{"compound": "Bi2Se2Te", "space_group": "R3m", "method": "r²SCAN+D3(BJ)", "volume [Å³/atom]": 30.8, "experimental value": "Bi2Se2Te (R-3m): volume 29.43 Å³/atom (diffraction)"}
{"compound": "Al3GaP3Sb", "space_group": "Cm", "system": "-3% uniaxial strain along [010]", "method": "HSE06", "volume [Å³/atom]": 22.1}
{"compound": "VGa", "space_group": "Cmcm", "method": "LDA", "volume [Å³/atom]": 13.4}
{"compound": "BiInO2", "space_group": "P63/mmc", "system": "-1.2% biaxial strain in the (11-20) plane", "method": "PBEsol", "volume [Å³/atom]": 16.5}
{"compound": "LaGeS", "space_group": "P4/nmm", "method": "r²SCAN+SOC", "volume [Å³/atom]": 24.3}
{"compound": "orthorhombic gadolinium scandium oxide", "system": "-2% uniaxial strain along [001]", "method": "HSE06", "volume [Å³/atom]": 12.4, "experimental value": "unstrained GdScO3 (Pnma): volume 12.47 Å³/atom (diffraction)"}
{"compound": "Sn2VS6", "space_group": "R-3", "method": "HSE06+D3(BJ)", "volume [Å³/atom]": 20.1}
{"compound": "TiZrSn2As2", "space_group": "P4mm", "method": "r²SCAN", "volume [Å³/atom]": 20.8}
{"compound": "Hf2V2C3", "space_group": "I4/mmm", "method": "r²SCAN", "volume [Å³/atom]": 12.1}
{"compound": "TaLaMg2Se6", "space_group": "R-3", "method": "PBEsol", "volume [Å³/atom]": 25.4}
{"compound": "Al2CuIrRu2", "space_group": "F222", "method": "SCAN+rVV10", "volume [Å³/atom]": 13.8}
{"compound": "In2Ir3Zr2", "space_group": "R-3m", "method": "mBEEF", "volume [Å³/atom]": 18.7}
{"compound": "PbHgS2", "space_group": "P-4m2", "system": "at 0.5 GPa", "method": "PBEsol", "volume [Å³/atom]": 29.5}
{"compound": "HgLi2SiS3Te", "space_group": "Cm", "method": "r²SCAN", "volume [Å³/atom]": 22.9}
{"compound": "ThK2Br6", "space_group": "P-31m", "system": "+2% uniaxial strain along [11-20]", "method": "PET-OMat-S+D3(BJ) (machine-learned potential)", "volume [Å³/atom]": 39.7}
{"compound": "Ga2InBAs4", "space_group": "Pm", "method": "MACE-MPA-0 (machine-learned potential)", "volume [Å³/atom]": 22.7}
{"compound": "Rb2TlInO4", "space_group": "P2/m", "system": "-2% biaxial strain in the (010) plane", "method": "r²SCAN+D3(BJ)-ATM", "volume [Å³/atom]": 15.7}
{"compound": "SnGeSe4", "space_group": "C2", "method": "PET-OMat-S (machine-learned potential)", "volume [Å³/atom]": 32.2}
{"compound": "Si3C2Ge", "space_group": "I-4m2", "system": "-3% biaxial strain in the (100) plane", "method": "HSE06", "volume [Å³/atom]": 12.7}
{"compound": "SiMoO5", "space_group": "C2/c", "method": "SevenNet-0 (machine-learned potential)", "volume [Å³/atom]": 13.2}
{"compound": "Mg4CsPAs2", "space_group": "P4/mmm", "system": "at 1.5 GPa", "method": "r²SCAN", "volume [Å³/atom]": 25.2}
{"compound": "HgLaSi", "space_group": "I41md", "method": "r²SCAN", "volume [Å³/atom]": 24.9}
{"compound": "B3N2As", "space_group": "I-4m2", "method": "PET-OMAD-S (machine-learned potential)", "volume [Å³/atom]": 8.1}
{"compound": "AlBa3O5", "space_group": "I4/mcm", "method": "HSE06", "volume [Å³/atom]": 16.8}
{"compound": "beta-MnNi", "method": "PBEsol", "volume [Å³/atom]": 11.9, "experimental value": "volume 13.23 Å³/atom (diffraction)"}
{"compound": "Ti5HfN6", "space_group": "P-6m2", "method": "r²SCAN+SOC", "volume [Å³/atom]": 9.8}
{"compound": "FeB-type hafnium monosilicide", "method": "MACE-MPA-0 (machine-learned potential)", "volume [Å³/atom]": 17.0, "experimental value": "volume 16.97 Å³/atom (diffraction)"}
{"compound": "wolframite-type scandium orthotantalate", "system": "+0.75% biaxial strain in the (010) plane", "method": "r²SCAN", "volume [Å³/atom]": 11.7}
{"compound": "HfBaAs2O8", "space_group": "C2/m", "method": "vdW-DF2", "volume [Å³/atom]": 16.9}
{"compound": "GaAg3", "space_group": "Pm-3m", "system": "+0.8% biaxial strain in the (111) plane", "method": "HSE06", "volume [Å³/atom]": 17.5}
{"compound": "Rh6TiW", "space_group": "P-6m2", "method": "r²SCAN+SOC", "volume [Å³/atom]": 14.0}
{"compound": "3R-copper scandium oxide", "method": "rigid-ion Morse (force field)", "volume [Å³/atom]": 12.7, "experimental value": "volume 12.75 Å³/atom (diffraction)"}